Computed values

r²SCAN run on hexagonal AlZr₂ in P-62m finished: energy of formation = -0.32 eV/atom
r²SCAN run on orthorhombic Mn₂O₄Si in Cmcm finished: energy of formation = -2.39 eV/atom; vs lab value: Mn2O4Si (Pnma): formation enthalpy -1730.5 kJ/mol (298 K)
PBE run on K2BaPt2 in Ibam finished: energy of formation = -0.16 eV/atom
r²SCAN run on HfV2S4 in P2/m finished: energy of formation = -1.53 eV/atom
r²SCAN run on HfOClF in P42/mmc finished: energy of formation = -3.14 eV/atom
r2SCAN+U run on rhombohedral Fe₂GeMn₃O₈ in R3m finished: energy of formation = -1.87 eV/atom
r2SCAN+D4 run on triclinic AgHg₂I₅Xe₂ in P1 finished: energy of formation = -0.27 eV/atom
r2SCAN+rVV10 run on orthorhombic PbPtSe in Pca2₁ finished: energy of formation = -0.45 eV/atom
PBE run on tetragonal B₂Nb in I4₁/amd finished: energy of formation = -0.71 eV/atom; vs lab value: B2Nb (P6/mmm): formation enthalpy -180 kJ/mol (give or take 0.016, one of five measurements, from −0.60 to −0.85 eV, at 298 K)
r²SCAN run on orthorhombic Au₃Cs₃Sb₂ in Cmcm finished: energy of formation = -0.58 eV/atom
r²SCAN run on cubic B₉Gd in Pm-3m finished: energy of formation = 1.40 eV/atom
r²SCAN run on cubic Li₈Sr in Fm-3m finished: energy of formation = 0.06 eV/atom
r2SCAN+rVV10 run on rhombohedral CdLiTe₃Y in R3m finished: energy of formation = -1.15 eV/atom
r2SCAN+rVV10 run on monoclinic Br₆HgPb₃ in P2₁/m finished: energy of formation = -0.91 eV/atom
r²SCAN run on hexagonal NNaSr in P-62m finished: energy of formation = -0.22 eV/atom
r²SCAN run on ThSi2-type BaGe₂ finished: energy of formation = -0.58 eV/atom
HSE06 run on cubic H₂Mg in Fd-3m finished: energy of formation = -0.16 eV/atom; vs lab value: H2Mg (rutile-type, P42/mnm): formation enthalpy -75 kJ/mol (from dissociation enthalpy, standard pressure)
r2SCAN+U run on orthorhombic F₂MnO₂Ti in Pmmm finished: energy of formation = -3.03 eV/atom
r²SCAN run on GdFe6Al6 in Immm finished: energy of formation = -0.32 eV/atom
rev-vdW-DF2 run on monoclinic BeF₄Sn in P2/c finished: energy of formation = -2.85 eV/atom
r²SCAN run on L21 AlNi₂Sc finished: energy of formation = -0.62 eV/atom
r2SCAN+U run on CaFeCrO4 in Pnma finished: energy of formation = -2.45 eV/atom
r2SCAN+rVV10 run on trigonal I₂Lu₂Te in P-3m1 finished: energy of formation = -1.29 eV/atom
r²SCAN run on rhombohedral CdN₃O₆Rb in R3 finished: energy of formation = -0.71 eV/atom
PBEsol run on Y2MgAl3 in R-3m finished: energy of formation = -0.42 eV/atom
PBE run on tetragonal Mo₂N₂W in I4/mmm finished: energy of formation = -0.21 eV/atom
r2SCAN+D4 run on MoTeS in P21/m finished: energy of formation = -0.64 eV/atom
r2SCAN+rVV10 run on CsAsF6 in R-3m finished: energy of formation = -2.70 eV/atom
r2SCAN+rVV10 run on orthorhombic F₄Pt in Cmce finished: energy of formation = -1.39 eV/atom; vs lab value: F4Pt (Fdd2): formation enthalpy -681.2 kJ/mol (at 298 K, by solution calorimetry)
PBE run on La2Lu3P4 in R-3m finished: energy of formation = -1.36 eV/atom
PBE run on Mg6SiSb2Te in Cmmm finished: energy of formation = -0.30 eV/atom
r²SCAN run on chalcopyrite As₂SnZn finished: energy of formation = -0.26 eV/atom; vs lab value: formation enthalpy -58.6 kJ/mol